Simulation summary

DFT-PBE predicts that rutile tin(IV) oxide (space group P42/mnm, No. 136) (under biaxial strain of +3% in the (001) plane) (remark: without LO-TO splitting) has a highest-frequency Γ mode without LO–TO splitting of 656 cm-1. Measurements on unstrained SnO2 (P42/mnm) find a highest zone-centre phonon of 781 cm⁻¹ (Raman).
mBJ gives MgZn2S2Se (space group P3m1) a CBM effective mass of 0.26 mₑ.
DFT-PBE predicts that Ge3C (space group P-3m1) has a formation energy of 0.57 eV/atom.
DFT-PBE predicts that NbLi2AsO6 (space group R3, No. 146) has a C33 of 111.9 GPa, a C44 of 16.63 GPa, a νH of 0.311, a polycrystalline longitudinal elastic wave velocity vl of 5.569 km s⁻¹, a transverse sound velocity vt of the polycrystalline aggregate of 2.918 km s⁻¹ and a θD from elastic constants of 441.2 K.
DFT-r2SCAN gives VAuO2 (space group R-3m, No. 166) (ferromagnetic order) a N(E) within ~0.4 eV of EF of 0.439 states/eV per atom, a spin polarization near EF of 83.98 % and a maximum site-projected spin moment of 1.062 μ_B.
SevenNet-0 (machine-learned potential) gives WTi (space group Pm-3m, No. 221) (uniaxial strain ε = +2.4% along [111]) a min. optical phonon freq. at Γ (imag. as negative) of 155.9 cm-1.
rev-vdW-DF2 predicts that AlBNSb (space group Cm) has a formation energy of -0.18 eV/atom.
DFT-r2SCAN gives CoFeSi4 (space group R-3m, No. 166) a N(E) within ~0.2 eV of EF of 0.558 states/eV per atom.
DFT-PBE gives Zr2SnBaO6 (space group Pmm2, No. 25) a volume of 15.1 Å^3/atom.
ADP (force field) predicts that CuTa (space group C2/m, No. 12) (uniaxial strain ε = -1.5% along [100]) (remark: doubtful: it relaxed to a cell whose proportions differ from the given one's by over 8%) has a volume of 16.2 Å^3/atom.
DFT-PBEsol gives AlInO3 (space group Pm-3m, No. 221) a volume of 10.0 Å^3/atom.
DFT-r2SCAN gives Ru5Nb4Ti (space group P4/mmm, No. 123) a length of lattice vector a of 3.061 angstrom, a unit cell dimension c of 16.54 angstrom, a density of 9.908 g/cm^3 and an average nearest-neighbor distance ⟨dNN⟩ of 2.714 angstrom.
DFT-PBE gives LuY3La2O9 (space group Cm, No. 8) (under biaxial strain of -1% in the (100) plane) a length of lattice vector a of 14.46 angstrom, a unit-cell edge length b of 3.547 angstrom, a unit cell dimension c of 8.714 angstrom, a density of 6.514 g/cm^3, an average nearest-neighbor distance ⟨dNN⟩ of 2.279 angstrom and a min. La–1NN distance of 2.314 angstrom.
DFT-PBEsol gives InB3P2Sb2 (space group R3m) (remark: doubtful: it includes the strain energy of another functional's geometry) a formation energy of 0.22 eV/atom.
DFT-PBE predicts that Ni6FeMn (space group P4/mmm, No. 123) (under biaxial strain of +1% in the (001) plane, other dimensions fixed) has a magnetic moment per atom of 1.25 μB/atom.
DFT-PBEsol gives PdTiSi2 (space group Pmc21, No. 26) (under biaxial strain of -1.5% in the (001) plane) a volume of 14.3 Å^3/atom.
DFT-PBE predicts that AlGe2TaO6 (space group Fm-3m, No. 225) (at 4 GPa) has a volume of 11.3 Å^3/atom.
DFT-PBE predicts that Cu7MgO8 (space group Pm, No. 6) has a N(E) within ~0.4 eV of EF of 1.012 states/eV per atom.
GLLB-SC predicts that NbTaLi2O6 (space group R3, No. 146) (under biaxial strain of -0.75% in the (0001) plane) has a theoretical smallest valence-to-conduction band gap at the same k-point of 6.720 eV.
PET-OMAD-S (machine-learned potential) gives TiO2 (titanium(IV) oxide) (space group P3221, No. 154) (under biaxial strain of +0.8% in the (0001) plane) a volume of 19.7 Å^3/atom. When unstrained TiO2 (P42/mnm) is measured, the volume is 10.39 Å³/atom (diffraction).
PET-OMat-S (machine-learned potential) gives CuNb (space group P63/mmc, No. 194) a formation energy of 0.58 eV/atom.
MACE-MPA-0 (machine-learned potential) predicts that Ni3Pt3Fe2 (space group P-4m2, No. 115) has a volume of 13.2 Å^3/atom.
DFT-PBEsol gives Al7PtTi4 (space group Pmmm, No. 47) a N(E) within ~0.4 eV of EF of 0.570 states/eV per atom.
PET-OMAD-S (machine-learned potential) gives Sn2CsPCl6 (space group P4/mmm, No. 123) (remark: without LO-TO splitting) a highest-frequency Γ mode without LO–TO splitting of 192 cm-1.